Computed values

## CaCr2O7 in P21
r2SCAN meta-GGA results
ion-clamped dielectric constant (r²SCAN): 2.69

## ZnHf4Se8 in P3m1
r2SCAN+rVV10 results
density: 7.54 g/cm3
E_compound − E_competing phases: 79 meV/atom
cohesive energy: 5.21 eV/atom
total density of states (TDOS) at E_F: 0.35 per eV per atom

## Cs2HgGeSe4 in C2/c
r2SCAN+rVV10 results
density: 5.23 g/cm3
E_compound − E_competing phases: -3 meV/atom
cohesive energy: 3.01 eV/atom

## Ni2FeF6 in P21/c
Boltzmann equation in r2SCAN+U results
remark: without scattering by spins
lattice thermal conductivity anisotropy κ_max/κ_min at room temperature (r2SCAN+U, BTE): 1.48
r2SCAN+U BTE phonon thermal conductivity κ_ph in the direction of poorest heat conduction at room temperature: 8.98 W/(m·K)
κ_l,avg at room temperature from r²SCAN+U: 10.5 W/(m·K)

## Sc2Si4O11 in C2
an optimally tuned hybrid results
calculated band gap E_g: 8.10 eV

## LaSmTa2O8 in P21
r2SCAN meta-GGA results
average volume per atom: 13.3 Å³/atom

## Ni6Zn in R-3
r2SCAN meta-GGA results
calculated band gap E_g: 0.00 eV

## SnWO4 in P21/c
r2SCAN meta-GGA results
K_0: 241 GPa
lab value: SnWO4 (Pnna): bulk modulus 73.6 GPa (synchrotron powder XRD in a diamond-anvil cell)

## Au2In4Bi in R-3m
r2SCAN meta-GGA results
RMS Fermi velocity v_F,rms: 10.22 10⁵ m/s
intraband plasma frequency for a-axis polarisation: 6.12 eV
ω_p (E ∥ b): 6.12 eV
c-axis plasma energy ħω_p: 6.78 eV

## WMn3B4 in P21/m
r2SCAN meta-GGA results
density: 8.91 g/cm3
E_compound − E_competing phases: 24 meV/atom
cohesive energy: 5.73 eV/atom
total density of states (TDOS) at E_F: 0.23 per eV per atom

## Cs2SrGeO4 in I-4
r2SCAN meta-GGA results
ion-clamped dielectric constant (r²SCAN): 2.97

## BaCd2Sb2 in P63/mmc
Boltzmann equation in r2SCAN results
remark: without scattering by electrons; metallic, and in good metals electrons carry most of the heat; the lattice part leaves out scattering by electrons, so may be too high
lattice thermal conductivity anisotropy ratio κ_max/κ_min at room temperature (BTE, r2SCAN): 1.39
300 K lattice thermal conductivity (LTC) in the lowest-κ direction from r2SCAN Boltzmann transport calculations: 1.62 W/(m·K)
lattice thermal conductivity (κ_xx + κ_yy + κ_zz)/3 at room temperature in r2SCAN: 2.04 W/(m·K)

## TaRuSi in Pnma
optB86b-vdW results
density: 11.71 g/cm3
E_compound − E_competing phases: -76 meV/atom
total density of states (TDOS) at E_F: 0.70 per eV per atom

## Li5Sc4NbRh4CdSn5 in I-4
r2SCANh results
static dielectric constant κ: 35.2

## TlCu3In6GeTe13 in R3
r2SCAN+rVV10 results
shear modulus μ: 13 GPa
Young's modulus E: 35 GPa

## antifluorite Li2O
HSE06 hybrid DFT results
calculated smallest valence-to-conduction band separation at the same k-point: 7.16 eV

## Sn2TeSe in P21/m
r2SCAN+rVV10 results
net magnetic moment μ: 0.00 μ_B/atom

## Zr9S in Fddd, wavelength: 633, thickness: 10
r2SCAN, from the optical spectrum results
free-carrier plasma frequency ω_p: 1.50 eV

## RuSbAs in P21/c, temperature: 300
r2SCAN+rVV10 results
largest eigenvalue of κ_lat (r2SCAN, phonon BTE, T = 300 K): 22.94 W/(m·K)
isotopically pure average lattice thermal conductivity at room temperature (r2SCAN, BTE): 21.19 W/(m·K)
4ph scattering rate Γ_4ph normalised by the total rate for heat-carrying modes at room temperature (BTE with r2SCAN force constants): 3.0 %
phonon mean free path at 50% cumulative lattice thermal conductivity at room temperature (BTE, r2SCAN): 93.5 nm
a-axis lattice thermal conductivity at room temperature (r2SCAN, phonon BTE): 20.43 W/(m·K)
κ_lat,b (300 K, BTE, r2SCAN): 22.94 W/(m·K)

## MgPo in P63mc
strained cells' stresses (r2SCAN+rVV10) results
input longitudinal modulus for the AMSET calculation: 47 GPa

## Pt2CuAl4 in R-3m, wavelength: 800, thickness: 10
DFT (PBEsol) results
b*: -2
CIELAB chroma: 18
solar absorptance of a flat surface: 30 %
visible light transmittance of a film 10 nm thick: 53 %
width of the spectral range with hyperbolic behavior: 0.00 eV
difference in reflectivity between polarization directions at a wavelength of 800 nm: 0 points

## BeSiPON3 in P21/m
r2SCAN meta-GGA results
E_f: -1.45 eV/atom

## orthorhombic perovskite TlCaCl3
r2SCAN+rVV10 results
shear modulus μ: 11 GPa
Young's modulus E: 30 GPa

## Cs2SnTe4 in Pnma
r2SCAN+rVV10 results
E_f: -0.78 eV/atom